Simulation summary

Q: What does BEEF-vdW give for Ag2Bi2O2SSe (P4mm)?
A: The volume is 19.4 Å³ per atom.

As measured, unstrained TaCo3 (Pm-3m) has a volume of 12.36 Å³/atom (diffraction).
Q: What does LAK give for L12 TaCo3 (Pm-3m, no. 221) (biaxially strained by +2.4% in the (111) plane)?
A: The volume is 12.7 Å³ per atom.

As measured, SiC (P63mc) has a volume of 10.34 Å³/atom (8-layer polytype, diffraction).
Q: What does DFT (LDA) give for 8H-silicon carbide?
A: The volume is 10.2 Å³ per atom.

Q: What does r²SCAN+D3(BJ) give for Ta2Nb3C2N3 (P-6m2, no. 187)?
A: The volume is 11.0 Å³ per atom.

Q: What does DFT (r2SCAN) give for NaScSTe (Cc, no. 9)?
A: The volume is 25.8 Å³ per atom.

Q: What does HISS give for FePdRhGe (F-43m, no. 216)?
A: The volume is 13.8 Å³ per atom.

Q: What does PET-OMat-S (machine-learned potential) give for In2Ga2AlAs5 (I-4m2, no. 119)?
A: The volume is 26.0 Å³ per atom.

Task: estimate the DFT (r2SCAN) result for ZrGaAl2 (I4/mmm) (at 10 GPa).
Answer: volume 16.2 Å³ per atom

Q: What does DFT-PBEsol give for MoIr2Cu (P4/mmm)?
A: The volume is 13.7 Å³ per atom.

Q: What does DFT (LDA) give for CdZn3Se2Te2 (P3m1)?
A: The volume is 26.0 Å³ per atom.

Task: estimate the HISS result for TaRuNiCu (Pmmm, no. 47) (biaxially strained by -2.4% in the (001) plane).
Answer: volume 12.7 Å³ per atom

Q: What does DFT (r2SCAN) give for Al2B3N5 (Imm2, no. 44)?
A: The volume is 7.6 Å³ per atom.

Task: estimate the PET-MAD-S 1.6+D3(BJ) (machine-learned potential) result for AcGaF6 (R-3m, no. 166) (pressurized to 16 GPa).
Answer: volume 11.2 Å³ per atom

Q: What does DFT (LDA) give for TlInS (Cmcm, no. 63) (biaxially strained by -0.8% in the (001) plane)?
A: The volume is 25.3 Å³ per atom.

Task: estimate the PET-OMat-S (machine-learned potential) result for NbNi4Ga (P-1, no. 2).
Answer: volume 12.5 Å³ per atom

Q: What does r²SCAN+rVV10 give for ZrW3S7Se (P3m1, no. 156)?
A: The volume is 19.3 Å³ per atom.